Calculated properties

Calculations on Cu3S2Se [R3m] with DFT (LDA) yield a V/N of 17.2 Å3/atom. Calculations on Ga$_{3}$Al$_{4}$As$_{6}$Sb [Imm2] with DFT-PBEsol yield a V/N of 23.7 Å3/atom. With DFT-HSE06, we obtain for InAl5As3P3 [P3m1] (-0.75% uniaxial strain along [11-20]) a V/N of 22.4 Å3/atom. Calculations on SnH$_{2}$F$_{2}$ [C2/c] with rev-vdW-DF2 yield a V/N of 13.7 Å3/atom. Calculations on Y$_{2}$Ir$_{6}$B [Fm$\bar{3}$m] ((001)-plane biaxial strain: -1%) with PET-MAD-S 1.6 (machine-learned potential) yield a V/N of 15.3 Å3/atom. As measured, C9H4Cl3IO (P-1) has a volume of 15.76 Å³/atom (296 K, diffraction). Calculations on C9H4Cl3IO [P-1] with r2SCAN+D3(BJ)-ATM yield a V/N of 15.2 Å3/atom. With DFT-r2SCAN, we obtain for AlZnSbO [P4/nmm] a V/N of 16.4 Å3/atom. Calculations on Ta2W9Mo [P-3m1] with PET-OMAD-S (machine-learned potential) yield a V/N of 15.9 Å3/atom. Calculations on BaPtSi$_{3}$ [I4mm] ((001)-plane biaxial strain: -3%) with WC yield a V/N of 18.7 Å3/atom. Calculations on CsAgBr$_{2}$Cl [I4/mmm] with DFT-r2SCAN yield a V/N of 31.1 Å3/atom. Calculations on ScZrP$_{2}$ [R$\bar{3}$m] with DFT-r2SCAN yield a V/N of 18.6 Å3/atom. With DFT-PBEsol, we obtain for CsScMnBr$_{6}$ [P312] a V/N of 36.4 Å3/atom. Experiment gives NbCo2 (Fd-3m) a volume of 12.95 Å³/atom (diffraction). With PET-OMat-S (machine-learned potential), we obtain for NbCo$_{2}$ [I4$_{1}$/amd] a V/N of 12.9 Å3/atom. Calculations on MnGeI$_{4}$ [C2/m] with rVV10 yield a V/N of 35.2 Å3/atom. With MACE-MPA-0 (machine-learned potential), we obtain for Ti$_{6}$CrSb$_{2}$ [Amm2] (+2% uniaxial strain parallel to [001]) (remark: doubtful: it relaxed to a cell whose proportions differ from the given one's by over 8%) a V/N of 17.7 Å3/atom. With MS0, we obtain for P$_{2}$O$_{2}$Se [I4/mmm] a V/N of 12.6 Å3/atom. With PET-OMat-S (machine-learned potential), we obtain for HfNi$_{3}$Si$_{4}$ [Pm] a V/N of 13.9 Å3/atom. Calculations on Sn8S4SeTe3 [C2/m] (+2% uniaxial strain along [001]) with DFT-r2SCAN yield a V/N of 27.8 Å3/atom. With DFT-r2SCAN, we obtain for Fe$_{3}$Al$_{3}$Si [R$\bar{3}$m] a V/N of 12.4 Å3/atom. Experimentally, unstrained NiGe (Pnma) has a volume of 13.40 Å³/atom (diffraction). Calculations on orthorhombic NiGe (-1.5% uniaxial strain parallel to [001]) with DFT-PBEsol yield a V/N of 13.0 Å3/atom. As measured, unstrained MnGa2Se4 (I-4) has a volume of 24.76 Å³/atom (diffraction). With DFT-HSE06, we obtain for MnGa2Se4 [I-4] (+1% uniaxial strain along [001]) a V/N of 25.6 Å3/atom. Calculations on FePt$_{6}$Ni [P4/mmm] ((001)-plane biaxial strain: +2%) with DFT-PBEsol yield a V/N of 14.3 Å3/atom. With DFT-PBEsol, we obtain for LiHgPS$_{4}$ [I$\bar{4}$] a V/N of 23.2 Å3/atom. Calculations on Zr2TiVS8 [P-3m1] (at 1 GPa) with BEEF-vdW yield a V/N of 21.3 Å3/atom.